crystal	symmetry	system	theory	remark	result	observed
lithium niobium oxide (LiNbO3)	No. 99	-	HSE06@PBE	-	calculated E_gap 3.83 eV	LiNbO3 (R3c): band gap = 4.0 eV (approximate value)
Hf3Se5Te	-	two-dimensional (2D) nanosheet, -1.6% uniaxial strain along a shortest lattice vector	HSE06@PBE	-	electron affinity 4.54 eV	-
ordered W0.5Mo0.5O2	No. 187	-	PBE+D3(BJ)	without LO-TO splitting	top zone-centre optical mode 722 cm⁻¹	-
wurtzite InN	-	-	PBE	-	C44 47.15 GPa; Poisson's ratio (Voigt–Reuss–Hill average) 0.309; estimated Vickers hardness (empirical correlation) 8.044 GPa; longitudinal sound velocity vl (polycrystalline) 5.383 km/s; transverse elastic wave velocity in the polycrystal 2.831 km/s; elastic Debye temperature θD 373.3 K	nanoindentation hardness = 8.8 GPa (295 K, nanoindentation on the basal faces), Debye temperature = 660 K (calorimetric, fit over narrow temperature range, heat capacity Debye fit); InN (P63mc): C44 = 55 GPa (film, grazing-incidence inelastic x-ray scattering)
SnSi5Ge6	P3m1	-1.5% biaxial strain in the (0001) plane	PBEsol	-	lattice strain perpendicular to the (0001) planes 0.669 %	-
Cd6SSe5	R3	-	PBE0	-	calculated Eg (direct) 2.354 eV	-
ordered W0.5Mo0.5SSe	No. 6	-1.5% biaxial strain in the (001) plane	HSE06@PBE	-	calculated E_gap 1.25 eV	W0.5Mo0.5SSe (alloy, P63/mmc): optical gap = 1.74 eV (nanostructure, UV-Vis absorbance)
Cd3Br4Cl2	No. 2	-	rev-vdW-DF2	-	V/N 27.9 A^3/atom	-
lutetium gallium oxide (LuGaO3)	No. 156	-1.2% biaxial strain in the (0001) plane	PBEsol	-	energy relative to the unstrained structure 3.185 meV per atom; mean in-plane normal stress in the tension-positive convention -3.620 GPa	-
intermetallic TaW4	No. 12	-	PBE	doubtful: it includes the strain energy of another functional's geometry	heat of formation -0.05 eV/atom	-
Sn2SiC2	No. 160	-	PET-MAD-S 1.6 (machine-learned potential)	-	heat of formation 1.09 eV/atom	-
orthorhombic tridymite (SiO2)	No. 20	-2.4% biaxial strain in the (100) plane	WC	-	calculated Eg (direct) 5.814 eV	unstrained SiO2 (P42/mnm): optical gap = 8.75 eV (single crystal, 290 K, optical absorption threshold)
intermetallic TiRuAgAl	No. 216	-	PBE	-	mass density 7.682 g cm⁻³; average nearest-neighbor distance 2.711 angstrom; lattice parameter a 6.261 angstrom; average Ti-site bond length (8 nearest neighbors) 2.711 angstrom	-
cinnabar-type HgO	-	+1.5% biaxial strain in the (0001) plane, other dimensions held	MACE-MPA-0+D3(BJ) (machine-learned potential)	-	energy relative to the unstrained structure 1.827 meV per atom; mean in-plane normal stress in the tension-positive convention 1.099 GPa	-
body-centered cubic Mo	-	-	PBEsol	-	K0 281 GPa	bulk modulus = 261 GPa (293 K)
intermetallic Pd3HgCd3Sn	No. 6	-	SevenNet-l3i5 (machine-learned potential)	-	heat of formation -0.27 eV/atom	-
ordered In0.5Al0.5BN2	No. 6	-	PBE	doubtful	⟨ε∞⟩ 6.173; orientationally averaged refractive index in the long-wavelength limit 2.485	-
CrB-type CaSi	-	at 2 GPa	PET-OMat-S (machine-learned potential)	-	V/N 23.0 A^3/atom	CaSi (Cmcm) at ambient pressure: volume = 24.22 Å³/atom (diffraction)
indium gold sulfide (InAuS3)	No. 15	-	RPBE+D3	-	calculated Eg (direct) 0.712 eV	-
Cd2Zn2Se3Te	Cm	-4.5% biaxial strain in the (001) plane, other dimensions held	PBEsol	-	calculated Eg (direct) 0.395 eV	-
Fe5Co3Pt2	P4/mmm	-	PET-OMat-S (machine-learned potential)	-	heat of formation -0.09 eV/atom	-
ordered Hg0.25Zn0.75Se	No. 156	on the lattice of HgZn3S4	r2SCAN	-	average nearest-neighbor distance 2.360 angstrom; average Se-site bond length (4 nearest neighbors) 2.397 angstrom	-
PbHgSeTe	No. 156	-	PBE	-	lowest zone-center optical phonon frequency (negative if imaginary) 16.49 cm⁻¹	-
cesium tin cadmium chloride (Cs2SnCdCl6)	No. 123	-	r²SCAN+D3(BJ)	-	harmonic average of the effective mass of holes over crystal directions 0.166 m0	-